DFT results

Formula  Space group  Case  measured  Functional  Remark  Result
pyrite-type GeN2  Pa-3  +1.5% biaxial strain in the (001) plane  -  RS-DDH  -  calculated E_g (direct) 3.989 eV
AlNaTe4Zn2  I-42m  -  -  hybrid DFT (HSE06)  -  calculated E_g (direct) 2.102 eV; directionally averaged hole effective mass (harmonic mean) 0.362 mₑ; G_VRH 13.89 GPa; Young's modulus (Voigt–Reuss–Hill average) 37.16 GPa; elastic stiffness c11 52.81 GPa; elastic stiffness c12 30.35 GPa
Al4PAs3  R3m  +2% biaxial strain in the (0001) plane  -  DFT (PBEsol)  -  calculated E_g (direct) 1.620 eV
Ba2MgO6Se  Fm-3m  at the lattice parameters of Ba2MgTeO6  -  v2-sregTM  -  calculated E_g (direct) 0.812 eV
AsBeCs2PRb2  R3m  (0001) in-plane biaxial strain of +1.5%  -  hybrid DFT (HSE06)  -  calculated E_g (direct) 1.566 eV
AsBrS  P-1  at p = 6 GPa  -  optB88-vdW  -  calculated E_g (direct) 1.212 eV
Ga4InAs5  I-4m2  -  Ga0.8In0.2As (alloy, F-43m): band gap = 1.13 eV (film, 300 K, direct; epitaxial single crystal on (100) GaAs, n = 1e17-1e18 cm-3, electroreflectance)  DFT (r2SCAN)  -  calculated E_g (direct) 0.645 eV
CdHg2ZnS4  R3m  -  -  hybrid DFT (HSE06)  -  calculated E_g (direct) 1.243 eV
AgO4PbSc  I-4  -  -  PBE0  -  calculated E_g (direct) 3.113 eV
La4O9Sc2  P-3m1  at the lattice parameters of La4Y2O9  -  DFT (PBEsol)  -  calculated E_g (direct) 2.868 eV
Cl2I4K2Ti  C2/m  at the lattice parameters of K2HfCl2I4  -  hybrid DFT (HSE06)  -  calculated E_g (direct) 1.901 eV
chalcopyrite As2GeZn  -  -  band gap = 1.16 eV (chalcopyrite)  DFT (r2SCAN)  -  calculated E_g (direct) 0.603 eV
GaInN3Sc  P3m1  uniaxial strain ∥ [0001]: +0.75%  -  hybrid DFT (HSE06)  -  calculated E_g (direct) 2.815 eV
HfMnCoGe  F-43m  -  -  B3PW91  -  calculated E_g (direct) 1.708 eV
tetragonal FOY  P4/nmm  -  FOY (R-3m): band gap = 7.2 eV (powder)  CAM-B3LYP  -  calculated E_g (direct) 9.914 eV
Al2S3  R-3  -  Al2S3 (α, P61): band gap = 4.1 eV (300 K)  sX-LDA  -  calculated E_g (direct) 2.865 eV
CdSe4SiTl2  I-42m  -  -  DFT (PBEsol)  -  calculated E_g (direct) 0.582 eV
Hf3Ge3N8  R-3m  -1.5% biaxial strain in the (11-20) plane  -  hybrid DFT (HSE06)  -  calculated E_g (direct) 2.796 eV
CaCuFTe  P4/nmm  (001)-plane biaxial strain: +1.5%, cell clamped out of plane  -  DFT-LDA  -  calculated E_g (direct) 1.266 eV
OsTeTi  F-43m  -  -  B3LYP  -  calculated E_g (direct) 1.708 eV
3R-Se2W  -  (0001)-plane biaxial strain: +1%, cell clamped out of plane  unstrained Se2W (P63/mmc): smallest direct gap = 1.62 eV (300 K, piezoreflectance)  rev-vdW-DF2  -  calculated E_g (direct) 1.495 eV
perovskite KO3Ta  -  +2.4% strain along [001], no Poisson relaxation  unstrained KO3Ta (Pm-3m): smallest direct gap = 4.15 eV (295 K, spectroscopic ellipsometry)  DFT (PBEsol)  -  calculated E_g (direct) 2.675 eV
CdMg4O6Zn  P-3m1  -  -  DFT (r2SCAN)  -  calculated E_g (direct) 2.812 eV
H4PbNCl3  R3  -  -  hybrid DFT (HSE06)  -  calculated E_g (direct) 3.757 eV
B3InN4  Cm  (001) in-plane biaxial strain of -1%  -  DFT (PBEsol)  -  calculated E_g (direct) 0.556 eV
MgCu2SiO3Se  Cm  -  -  DFT (PBEsol)  -  calculated E_g (direct) 0.361 eV
BiSI  P21/m  on the lattice of BiSBr  unstrained BiSI (Pnma): smallest direct gap = 1.63 eV (room-temperature photoluminescence peak)  DD-RSH-CAM  -  calculated E_g (direct) 2.469 eV
Ba5V4O15  P-3m1  on the lattice of Ba5Nb4O15  -  PBEsol+U  -  calculated E_g (direct) 1.427 eV
As4Ga5Sb  Cm  -  -  DFT (PBEsol)  doubtful: the gap is so narrow that the bands may be crossed or inverted  calculated E_g (direct) 0.126 eV
As2CaSi  I-42d  -  -  AM05  -  calculated E_g (direct) 1.561 eV
Ca2AgCuS4  C2/m  -  -  hybrid DFT (HSE06)  -  calculated E_g (direct) 1.126 eV; G_VRH 25.71 GPa; Young's modulus (Voigt–Reuss–Hill average) 66.53 GPa; ν_VRH 0.294; longitudinal wave speed c_L in a polycrystal 4.867 km/s; transverse acoustic velocity v_T in polycrystalline form 2.630 km/s
zinc-blende CdS  F-43m  -  band gap = 2.42 eV (sphalerite, 298 K)  r2SCAN-L  -  calculated E_g (direct) 1.324 eV